Calculated properties

Q: What does HSE06 give for Zr2FeAl3 [No. 166] (remark: doubtful)?
A: The atomic volume is 17 Å³ per atom.

Task: estimate the HSE06+D3 result for XeF2 [I4/mmm] (at 2 GPa) (remark: without LO-TO splitting).
Answer: maximum zone-center phonon frequency (no LO-TO splitting) 525 cm^-1

Q: What does LDA give for BSi2As [I-42d] (at 3 GPa)?
A: The atomic volume is 15 Å³ per atom.

Task: estimate the PBEsol result for Be5MgS4Te2 [No. 156].
Answer: atomic volume 18 Å³ per atom

Task: estimate the PET-OMat-S (machine-learned potential) result for orthorhombic ZnAs (P = 4 GPa).
Answer: orientation-averaged phonon thermal conductivity at 300 K 3.203 W/(m·K) and orientation-averaged phonon thermal conductivity at 300 K for isotopically pure material 3.220 W/(m·K)
When ZnAs (Pbca) at ambient pressure is measured, the thermal conductivity is 2 W/(m K) (295 K, total conductivity measured at 2-400 K).

Q: What does HSE03 give for In2GeS [No. 166]?
A: The frequency of the lowest Γ-point optical mode (negative values denote imaginary frequencies) is 79.76 cm^-1.

Q: What does r²SCAN give for CsKPbF6 [No. 156] (biaxial ε_∥ = -1%, (0001) plane)?
A: The strain perpendicular to the (0001) plane is 1.024 %.

Q: What does HISS give for LiZn2ScSe4 [No. 121]?
A: The theoretical bandgap is 3.6 eV.

Task: estimate the LDA result for SnO [Pca21] (at 6 GPa).
Answer: frequency of the lowest Γ-point optical mode (negative values denote imaginary frequencies) 72.58 cm^-1

Q: What does HSE06 give for CsInBr2 [No. 166] (biaxial ε_∥ = +2.25%, (0001) plane)?
A: The atomic volume is 44 Å³ per atom.

Q: What does MACE-MPA-0 (machine-learned potential) give for Sr3ZnO4 [Cmmm] (remark: without LO-TO splitting)?
A: The maximum zone-center phonon frequency (no LO-TO splitting) is 469 cm^-1.

Task: estimate the r²SCAN result for AgGa3As2Se2 [No. 115].
Answer: atomic volume 24 Å³ per atom